DFT results

In the lab, BN (hexagonal (layered), P63/mmc) shows a smallest direct gap of 6.42 eV (film, 300 K, photocurrent excitation spectroscopy). According to WC, wurtzite BN has a calculated smallest direct gap of 8.168 eV.

At the r2SCAN meta-GGA level, calcite-type MnCO3 (-1.5% biaxial strain in the (10-10) plane, other dimensions held) shows a mean electron effective mass of 1.30 electron masses.

According to PET-OMat-S (machine-learned potential), Hf2ZrTaN4 in Cmmm has a bulk modulus of 271 GPa.

At the DFT (PBEsol) level, ZnGa6SiN8 in Pm (at 3 GPa) shows a lattice constant a of 5.476 Å, a lattice constant b of 3.124 Å, a lattice constant c of 10.23 Å, a density of 5.918 g/cm³, a mean distance to the nearest neighbour of 1.875 Å and a shortest distance from N to its first shell of neighbours of 1.714 Å.